ZrTiC (R3m, #160) | PW91 | ρλ figure of merit for basal-plane transport 12.74 10⁻¹⁶ Ω m² | out-of-plane (c-axis) ρλ product 22.19 10⁻¹⁶ Ω m²
wurtzite Si0.5Ge0.5, -1.6% equibiaxial strain in (0001) | r2SCAN | direction-averaged hole mass m_h (harmonic mean) 0.195 m0 | strain energy E_s 7.891 meV atom⁻¹ | average of the two in-plane principal stresses (tension taken as positive) -3.691 GPa
barium carbonate (R3m, #160) | PBE+D3(BJ) (remark: doubtful) | direction-averaged hole mass m_h (harmonic mean) 2.594 m0
anti-CdCl2-type dicesium oxide, at a pressure of 3 GPa | LDA | theoretical smallest direct gap 2.531 eV [measured: Cs2O (R-3m) at ambient pressure: smallest direct gap 2.2 eV (powder, 4.2 K, optical absorption)]